When Ag2PdCl6 in R-3, no. 148 is calculated with r2SCAN+rVV10, the volume is 21.8 Å³/atom.
When CuAlF6 in R32, no. 155 is calculated with DFT (PBE), the volume is 11.9 Å³/atom.
Measurements on Rb3SbS4 (Pnma) find a volume of 32.73 Å³/atom (diffraction). We ran DFT (PBE) on Rb3SbS4 in Cmc21 and found that its volume is 34.6 Å³/atom.
We ran DFT (r2SCAN) on SrRh3Sn2 in P6/mmm, no. 191 and found that its volume is 20.4 Å³/atom.
When PdICl in Pc is calculated with rev-vdW-DF2, the volume is 26.9 Å³/atom.
When NaCu3O4 in Pm-3n, no. 223 is calculated with DFT (r2SCAN), the volume is 9.9 Å³/atom.
We ran r2SCAN+rVV10 on Cs2CoMn2Te4 in P4_222, no. 93 and found that its volume is 33.5 Å³/atom.
When SmZn4 in C2/m, no. 12 is calculated with DFT (PBE), the volume is 18.1 Å³/atom.
When LiCaAs in Pnma, no. 62 is calculated with hybrid DFT (HSE06), the volume is 20.5 Å³/atom.
We ran r2SCAN+U on MnPa2O6 in P-3m1, no. 164 and found that its volume is 12.8 Å³/atom.
When TaBe2Si2 in I4/mmm, no. 139 is calculated with DFT (r2SCAN), the volume is 12.7 Å³/atom.
We ran DFT (r2SCAN) on Na4HgCd2Al in P-4m2, no. 115 (NM calculation) and found that its volume is 22.9 Å³/atom.